Calculated properties

rhombohedral Ba$_2$AgO$_2$I (R$\bar{3}$m, No. 166) / r2SCAN / volume 28.8 Å³/atom
orthorhombic NbAu (Cmme, No. 67) / vdW-DF3-opt1 / volume 17.4 Å³/atom
orthorhombic Ga$_3$BP$_3$Sb (Amm2, No. 38) / r2SCAN / volume 19.7 Å³/atom
Zr2S (P-3m1) / PET-OMat-S (machine-learned potential) / volume 20.3 Å³/atom
triclinic VRuCoPt (P$\bar{1}$, No. 2) / PET-OMat-S (machine-learned potential) / volume 13.1 Å³/atom
Ta2Ni (Fmmm) / PET-OMat-S (machine-learned potential) / volume 15.7 Å³/atom [experiment: Ta2Ni (I4/mcm): volume = 15.69 Å³/atom (diffraction)]
ReB2-type ruthenium diboride, +2% axial strain in the [0001] direction / r2SCAN / volume 9.0 Å³/atom [experiment: unstrained RuB2 (Pmmn): volume = 8.97 Å³/atom (diffraction)]
tetragonal PtNi$_2$Si$_3$ (P4/mmm, No. 123) / r2SCAN / volume 12.1 Å³/atom
tetragonal TaIrRhZn (I$\bar{4}$m2, No. 119), +0.75% axial strain in the [001] direction / r2SCAN / volume 14.7 Å³/atom
MgZn5Te6 (Pmm2) / PET-OMAD-S+D3(BJ) (machine-learned potential) / volume 27.8 Å³/atom
Al4N2AsSb (Pmm2) / r2SCAN / volume 16.5 Å³/atom
monoclinic Ba$_3$SiSe$_2$S$_2$O (Cm, No. 8) / PBEsol / volume 28.2 Å³/atom
cubic IrPtSi (F$\bar{4}$3m, No. 216) / vdW-DF3-opt2 / volume 15.1 Å³/atom
tetragonal Sr$_2$Ca$_2$P$_2$S (I4/mmm, No. 139) / PBEsol / volume 28.4 Å³/atom
rhombohedral ordered Sn$_{0.375}$Si$_{0.125}$Ge$_{0.5}$ (R3m, No. 160) / r2SCAN+SOC / volume 27.0 Å³/atom
GaP (P-6m2) / PET-OMAD-S (machine-learned potential) / volume 17.1 Å³/atom [experiment: GaP (F-43m): volume = 20.24 Å³/atom (diffraction)]
orthorhombic ordered Ca$_3$Si$_{0.5}$Ge$_{0.5}$O (Imm2, No. 44), at a pressure of 2 GPa / SevenNet-l3i5 (machine-learned potential) / volume 20.7 Å³/atom
Ca4MgTe5 (Immm) / PET-OMat-S (machine-learned potential) / volume 31.6 Å³/atom
orthorhombic TaSi$_2$CGe$_2$ (Imm2, No. 44) / r2SCAN / volume 17.7 Å³/atom
VW3CN3 (Amm2) / HSE06 / volume 9.7 Å³/atom
orthorhombic ScHf$_2$N (Cmmm, No. 65) / LDA / volume 16.7 Å³/atom
monoclinic ordered Sn$_{0.5}$Ge$_{0.5}$S$_{0.25}$Se$_{0.75}$ (Pm, No. 6) / rev-vdW-DF2 / volume 25.9 Å³/atom
dhcp palladium, +0.8% axial strain in the [11$\bar{2}$0] direction / LAK / volume 16.4 Å³/atom [experiment: unstrained Pd (Fm-3m): volume = 14.75 Å³/atom (diffraction)]
rhombohedral ordered Cd$_{0.25}$Mg$_{0.75}$S (R3m, No. 160), at a pressure of 0.5 GPa / r2SCAN / volume 23.2 Å³/atom